WC run on tetragonal La6Sn3O2(101) [I4/mmm], 9.5 Å film (remark: doubtful: it includes the strain energy of another functional's geometry) finished: surface formation energy = 0.82 J m-2
r2SCAN+D3(BJ) run on SiAsS [P-1], sheet, 1 layer finished: formation energy = -0.32 eV/atom
DFT (r2SCAN) run on Ti6CuSe2 [P-62m] finished: volumetric mass density = 5.962 g/cc, mean nearest-neighbor separation = 2.568 angstrom, unit-cell edge length a = 6.840 angstrom, unit-cell edge length c = 3.497 angstrom, average bond length from Se to its 9 closest atoms = 2.674 angstrom
DFT-PBEsol run on tetragonal Ca3Ag2Zn [P4/mmm], Zr atom occupying a Ca lattice site (next to 4 Ag and 4 Zn), 1 in 12 finished: average DOS within approximately ±0.4 eV of the Fermi level = 0.641 states/eV per atom
DFT (r2SCAN) run on LaNbO4 [I41/a], (101) surface, 14.6 Å film finished: surface formation energy = 1.03 J m-2
hybrid DFT (HSE06) run on rhombohedral PtPd4Se8 [R-3m], neutral Pt vacancy, 52-atom cell (remark: doubtful) finished: average DOS within approximately ±0.4 eV of the Fermi level = 0.236 states/eV per atom
SevenNet-0 (machine-learned potential) run on monoclinic Ca2Ni2Ga3(100) [C2/m], 13.4 Å film finished: surface formation energy = 0.71 J m-2
PET-OMat-S (machine-learned potential) run on hexagonal Mg3RuPd2In3 [P-62m] finished: K0 = 74 GPa
DFT (r2SCAN) run on PdPtSb2 [P-3m1], (10-10) surface, 14.3 Å film finished: work function = 4.68 eV
optPBE-vdW run on trigonal AuCuInSn3 [P3m1], Ga atom occupying a Sn lattice site (site 4 of 6), 1 in 18 (remark: doubtful: it includes the strain energy of another functional's geometry) finished: energy of substitution = -0.04 eV
DFT-PBEsol run on orthorhombic La2NiS(001) [Cmcm], 4.1 Å film (remark: doubtful) finished: average DOS within approximately ±0.2 eV of the Fermi level = 0.899 states/eV per atom
r2SCAN+D3(BJ) run on CuAsSe2 [Pna21], (100) surface, 11.4 Å film finished: VBM depth below vacuum = 4.89 eV
vdW-DF-cx run on rhombohedral double perovskite Ba2BiTaO6, Pb atom occupying a Bi lattice site, 1 in 4 (remark: doubtful: it includes the strain energy of another functional's geometry) finished: energy of substitution = 0.90 eV
HISS run on orthorhombic GdPd2Si(100) [Pnma], 3.7 Å film finished: theoretical bandgap = 0.00 eV
hybrid DFT (HSE06) run on Ba2AuSb, (110) slab, about 12 Å thick (on the ordered crystal's own axes), with Bi for the outermost Sb finished: EA = 2.44 eV
SevenNet-0 (machine-learned potential) run on monoclinic Ba2SrTaO6 [C2/m] finished: arithmetic mean of the Voigt and Reuss shear moduli = 27.94 GPa, VRH Young's modulus = 75.56 GPa, Hill-averaged Poisson ratio = 0.352, longitudinal sound velocity vl (polycrystalline) = 4.415 km/s, speed of sound (shear waves, polycrystal) = 2.110 km/s, θD from elastic constants = 275.2 K
MACE-MPA-0 (machine-learned potential) run on rhombohedral Ta3Ru4Al(11-20) [R-3m], 6.6 Å film finished: surface formation energy = 2.04 J m-2
r2SCAN+SOC run on BaLaTe2 [R3m], Sr substituting for Ba, 1 in 7 finished: average DOS within approximately ±0.4 eV of the Fermi level = 0.523 states/eV per atom
hybrid DFT (HSE06) run on tetragonal AgCd2GaO4(100) [I-42m], 10.2 Å film finished: theoretical bandgap = 1.55 eV
DFT (r2SCAN) run on La3Sb [Pm-3m], Ge substituting for Sb, 1 in 8 finished: unit-cell edge length a = 4.990 angstrom, mean dopant–neighbour distance over the 12 closest atoms = 3.452 angstrom, volume change per atom = -0.749 %
DD-r2SCANH run on SeS [P212121], Cl substituting for S (site 2 of 2), 1 in 16 finished: theoretical largest energy gap near the Fermi level = 1.712 eV, theoretical electronic gap between occupied and empty levels = 1.712 eV, net μ_spin per cell = 1 μB, maximum site-projected spin moment = 0.356 μB
BEEF-vdW run on monoclinic CaLa2Ni4Ga2(010) [C2/m], 6.2 Å film finished: theoretical bandgap = 0.00 eV
DD-RSH-CAM run on rhombohedral AcCd2BiO6 [R3], N atom occupying an O lattice site (site 1 of 2), 1 in 18 (remark: doubtful) finished: theoretical largest energy gap near the Fermi level = 2.657 eV
DFT (LDA) run on monoclinic In2Ga3P4As [Cm] finished: directionally averaged hole effective mass (harmonic mean) = 0.121 mₑ
DFT (LDA) run on tetragonal RbMnAs [P4/nmm] finished: average DOS within approximately ±0.4 eV of the Fermi level = 0.403 states/eV per atom, maximum site-projected spin moment = 3.662 μB; vs observed: ordered moment 4.05 μB (powder, for Mn, 10.6 K, neutron diffraction)
MACE-MPA-0 (machine-learned potential) run on NpO2 [Fm-3m] finished: V/N = 13.0 Å^3/atom; vs observed: volume 13.37 Å³/atom (diffraction)
HSE12s run on trigonal Y2RhZn6(11-20) [P-3m1], 5.6 Å film finished: work function = 4.00 eV
DFT (r2SCAN) run on cubic Ba2LaRhO6(110) [Fm-3m], 6.0 Å film finished: theoretical bandgap = 0.50 eV
DFT-PBEsol run on rhombohedral Ga2Al3As2Sb3 [R3m] finished: theoretical electronic gap between occupied and empty levels = 0.000 eV
DFT (r2SCAN) run on rhombohedral Cd3In2O6 [R3m] finished: theoretical largest energy gap near the Fermi level = 0.449 eV, theoretical electronic gap between occupied and empty levels = 0.449 eV
hybrid DFT (HSE06) run on Ruddlesden-Popper barium orthostannate, Ge atom occupying an O lattice site (next to 1 Sn), 1 in 20 finished: theoretical largest energy gap near the Fermi level = 1.687 eV, theoretical electronic gap between occupied and empty levels = 1.687 eV, net μ_spin per cell = 2 μB, maximum site-projected spin moment = 0.724 μB
DFT-PBEsol run on monoclinic KRuPb2O6 [P21/c] finished: unit-cell edge length a = 5.629 angstrom, cell length b = 6.274 angstrom, unit-cell edge length c = 10.03 angstrom, volumetric mass density = 7.332 g/cc, mean nearest-neighbor separation = 2.053 angstrom, conventional unit cell angle β = 123.7 °